Simulation summary

formula, space group, system, theory, remark, result, lab value
CaYNO, P4/mmm, -, BLYP, -, average volume per atom 15 Å³ per atom, -
CaCdCu4O6, Pmm2, -1.5% biaxial strain in the (100) plane, HSE06, -, average volume per atom 12 Å³ per atom, -
Zr₂Sn, I4/mmm, -, PET-OMAD-S (machine-learned potential), -, bulk modulus K 102 GPa, -
tripotassium antimonide, P6₃/mmc, -, PBEsol+D3(BJ), -, calculated direct band gap 0.580 eV, "band gap 1.1 eV (hexagonal, Na3As type, n-type)"
Na₂TeI₆, P3̄1m, -, rVV10, -, directionally averaged hole effective mass (harmonic mean) 0.990 m_0; Hill shear modulus 4.76 GPa; VRH Young's modulus 12.65 GPa; C11 23.43 GPa; C12 8.39 GPa, -
Zr₃S₃Se₂Te, P3m1, under biaxial strain of -0.8% in the (0001) plane, r2SCAN+D3(BJ), -, strain along the (0001) plane normal 0.412 %, -
Zr₂Pt₂Se₇Te, P3m1, "[11̄00] axis strained by +1.5%, remaining dimensions unchanged", TM, -, DOS within ~0.4 eV of E_F 0.237 states/eV per atom, -
CaLa₂Te₃, P3̄m1, -, PBEsol, without LO-TO splitting, highest phonon wavenumber at q = 0 (without LO–TO splitting) 170 cm-1, -
ZnCu₂, Fd3̄m, -, PBEsol, -, DOS within ~0.2 eV of E_F 0.379 states/eV per atom, -
V₃NbN₄, Pmm2, cell parameters taken from Ta₃NbN₄, PBEsol, -, DOS within ~0.2 eV of E_F 0.173 states/eV per atom, -
TaNb3B4, Cm, -, N12, -, calculated band gap E_g 0.0 eV, -
bismuth sesquioxide, R3̄c, -, PBEsol, without LO-TO splitting, highest phonon wavenumber at q = 0 (without LO–TO splitting) 510 cm-1, -
In₄TeSe₂S, Cm, under biaxial strain of -4.5% in the (100) plane, PET-MAD-S 1.6+D3(BJ) (machine-learned potential), -, strain energy 32.65 meV per atom; average in-plane stress (tensile positive) -4.297 GPa, -
MgBiS₂I, C2/m, -, HSE06, without LO-TO splitting, highest phonon wavenumber at q = 0 (without LO–TO splitting) 320 cm-1, -
LaAg₂Si₂, I4/mmm, -, PBEsol+U, -, DOS within ~0.2 eV of E_F 0.258 states/eV per atom, -
TmBi₂O₄Br, P4/mmm, under biaxial strain of +1.5% in the (001) plane, PBEsol+U+SOC, -, maximum atom-resolved spin moment 1.312 Bohr magnetons; largest orbital moment magnitude on any atom 1.691 Bohr magnetons, -
VRh3, Pm-3m, -, LDA, without LO-TO splitting, highest phonon wavenumber at q = 0 (without LO–TO splitting) 240 cm-1, -
Hf₂N₂Se, Immm, cell parameters taken from Hf₂N₂S, HSE06, -, calculated direct band gap 2.908 eV, -
Rb2SrCdAs2, P-4m2, -, r2SCAN, -, E_form -0.8 eV atom⁻¹, -
Fr2MnI6, Fm-3m, -, LAK, doubtful: it includes the strain energy of another functional's geometry, E_form -1.2 eV atom⁻¹, -
Ca2CuNi2, Immm, -, TM, -, DOS within ~0.2 eV of E_F 0.514 states/eV per atom, -
Al₄N₂PAs, P3m1, cell parameters taken from Ga₄N₂PAs, r2SCAN+SOC, -, DOS within ~0.2 eV of E_F 0.045 states/eV per atom, -
Y₃PdAg₂, P4/mmm, -, BEEF-vdW, -, average volume per atom 24 Å³ per atom, -
NaCaLaF₆, P3, under biaxial strain of -1% in the (0001) plane, r2SCAN, -, unit cell dimension a 5.995 Å; lattice parameter c 3.789 Å; theoretical density 4.449 g/cm^3; nearest-neighbor distance averaged over all atoms 2.315 Å; smallest first-neighbour distance of sodium 2.287 Å; longest Na–neighbour distance in the first coordination sphere 2.322 Å, -
Nb₄B₂SnSb, P6̄m2, cell parameters taken from Nb₄B₂SnAs, rSCAN, -, DOS within ~0.2 eV of E_F 0.291 states/eV per atom, -
Sc3Ir3Rh3AlGa2, Imm2, -, AM05, doubtful: it includes the strain energy of another functional's geometry, E_form -0.9 eV atom⁻¹, -
In₃NSb₂, P3m1, -, LDA, -, E_form 0.2 eV atom⁻¹, -
Fe3Ni5, P2/m, -, PBEsol, -, bulk modulus K 219 GPa, -
Ga₄AlSb₅, R3m, -, PBEsol, without LO-TO splitting, highest phonon wavenumber at q = 0 (without LO–TO splitting) 320 cm-1, -
Ag₂GeS₃, Cc, -, optPBE-vdW, -, average volume per atom 23 Å³ per atom, Ag2GeS3 (Cmc21): volume 22.06 Å³/atom (diffraction)
ZnCd₃Hg₂Se₄Te₂, Cm, -, Stillinger-Weber (force field), -, polycrystalline transverse sound velocity 1.842 km/s; θ_D from elastic constants 200.3 K, -
PbSi₃CGe₃, Amm2, under biaxial strain of +1.5% in the (010) plane, LDA, -, average volume per atom 19 Å³ per atom, -